Simulation summary

HSE06@PBE run on Li₄NCl(112̄0) slab (R3̄m), slab thickness = 5.4 Å finished: IP = 3.79 eV
DFT-PBE run on GeTe (P63/mmc), (10-10) surface, 7.4 Å film finished: IP = 4.14 eV
DFT-HSE06 run on HfZrSe₄ (hafnium zirconium selenide) (I4̄m2), (100) surface plane, slab thickness = 5.3 Å finished: IP = 6.37 eV
DFT-PBEsol run on MgSnO₂ (magnesium tin oxide) (P2₁/m), (010) surface plane, slab thickness = 7.1 Å finished: IP = 4.63 eV
DFT-r2SCAN run on Li4AuCuSb2 (R3m), (11-20) surface, 11.3 Å film finished: IP = 3.59 eV
PBE+D3(BJ) run on lithium fluoride(001) slab, slab thickness = 4.0 Å finished: IP = 7.65 eV; vs experiment: LiF (Fm-3m): ionisation energy = 12 eV (photoemission threshold, Eg + Ea)
DFT-r2SCAN run on Ga₂BAs₃(112̄0) slab (P3m1), slab thickness = 3.9 Å finished: IP = 5.68 eV
DFT (LDA) run on germanium disulphide (P4₂/nmc), 2D form, 4-layer finished: IP = 5.42 eV
DFT-PBE run on CsPbBr3 (I4/mcm), (100) surface, 7.9 Å film finished: IP = 5.72 eV; vs experiment: CsPbBr3 (Pnma): ionisation energy = 5.91 eV (film, UPS)
HSE06@PBE run on AlBN₂(112̄0) slab (R3m), slab thickness = 7.2 Å finished: IP = 5.76 eV
PBE+D3(BJ) run on In₂SeS (P3m1), 2D form, 2-layer (remark: doubtful) finished: IP = 6.02 eV
DFT-PBEsol run on wurtzite SiGe(112̄0) slab, film thickness: 3.9 Å, termination: H finished: IP = 5.52 eV
r²SCAN+rVV10 run on lead monosulfide, slab cut parallel to the (001) plane, about 12 Å thick, with cadmium in place of the outermost lead finished: IP = 4.97 eV
DFT-PBE run on rock-salt strontium monosulfide(110) slab (Fm3̄m), slab thickness = 4.2 Å finished: IP = 4.64 eV
HSE06@PBE run on zinc-blende ZnS (F-43m), (110) surface, 3.8 Å film finished: IP = 7.00 eV; vs experiment: ionisation energy = 7.5 eV ((110) face, photoemission)
DFT-HSE06 run on ZrBeSi (zirconium beryllium silicide) (P6₃/mmc), (112̄0) surface plane, slab thickness = 7.4 Å (remark: doubtful: the k-points may have missed a band edge, or a crossing of bands) finished: IP = 4.51 eV
DFT-PBEsol run on MgCd₂SeTe₂(112̄0) slab (P3m1), slab thickness = 4.5 Å finished: IP = 5.75 eV
DFT-PBE run on HgZnTe₂ (mercury zinc telluride) (R3m), (112̄0) surface plane, slab thickness = 11.3 Å finished: IP = 5.07 eV
RPBE run on AlInPAs(010) slab (Cc), slab thickness = 8.2 Å finished: IP = 5.16 eV
DFT-PBEsol run on Y₃AlN₄ (yttrium aluminum nitride) (R3̄m), (112̄0) surface plane, slab thickness = 8.3 Å finished: IP = 2.98 eV
HSE06@PBE run on GaCl2 (Pnna), (001) surface, 4.7 Å film finished: IP = 7.58 eV
DFT-PBE run on rock-salt BaS (Fm-3m), (110) surface, 4.4 Å film finished: IP = 3.92 eV; vs experiment: BaS (cubic, Fm-3m): ionisation energy = 4.9 eV (298 K, photoelectric threshold)
PBE+D3(BJ) run on GaInAl₂TeSe₃ (Cm), 2D form, 2-layer (remark: doubtful) finished: IP = 5.66 eV
HSE03 run on Te, (0001) film, about 12 Å thick finished: IP = 5.43 eV